| compound | space group | case | theory | remark | result | measured |
|---|---|---|---|---|---|---|
| VSc$_2$AsO$_8$ | I-4 | +1% uniaxial strain along [001] | MACE-MPA-0 (machine-learned potential) | - | energy difference ΔE with respect to the unstrained lattice 0.450 meV/atom; uniaxial stress (tension positive) 1.319 GPa | - |
| Cs$_3$RhF$_6$ (cesium rhodium fluoride) | C2/m | +2% uniaxial strain along [010] | B3PW91 | - | calculated min. direct gap 4.810 eV | - |
| Cu$_2$B$_2$S$_3$Se | P1 | - | PET-OMAD-S (machine-learned potential) | - | E$_f$ -0.35 eV per atom | - |
| MgHg2ZnS4 | R3m | - | GGA-PBEsol | without LO-TO splitting | highest Γ-point phonon frequency 364 1/cm | - |
| TiAsS$_4$ | P2/m | - | r2SCAN+D3(BJ) | - | E$_f$ -0.80 eV per atom | - |
| MgSe$_2$ (magnesium selenide) | C2/c | - | GGA-PBEsol | - | calculated electronic band gap 0.00 eV | - |
| cubic calcium metasilicate perovskite | Pm-3m | -4.5% uniaxial strain along [001] | HSE06 | - | CBM effective mass 0.39 m0 | - |
| C$_4$H$_{12}$Br$_6$O$_4$Ta$_2$ | P-1 | at 1 GPa | LDA | doubtful | hole eff. mass (directional harmonic avg.) 3.889 m0 | - |
| calcium pyrotantalate | Fd-3m | -1.6% uniaxial strain along [111] | HSE06 | - | average volume per atom 12.8 A^3/atom | unstrained Ca2Ta2O7 (Fd-3m): volume 12.67 Å³/atom (diffraction) |
| Y2TaAs3O | Immm | - | HSE06 | - | bulk elastic modulus 110 GPa | - |
| Fe-Co-Pt-Pd compound FeCoPtPd | Pmmm | - | MACE-MPA-0 (machine-learned potential) | - | bulk elastic modulus 197 GPa | - |
| MoTi2NbN4 | R3m | - | r²SCAN | - | average volume per atom 10.0 A^3/atom | - |
| BaNiF6 | R-3m | +1.5% biaxial strain in the (0001) plane | GGA-PBEsol | doubtful | CBM effective mass 2.08 m0 | - |
| Pt$_5$InGe (platinum indium germanide) | P4/mmm | - | HSE06 | without LO-TO splitting | highest Γ-point phonon frequency 245 1/cm | - |
| InGaF$_6$ (indium gallium fluoride) | R-3 | - | r²SCAN | doubtful: two programs disagree under PBEsol | mean nearest-neighbour distance 1.920 Å | - |
| W-Pt-Ga compound WPt$_6$Ga | P4/mmm | - | HSE06 | - | calculated electronic band gap 0.00 eV | - |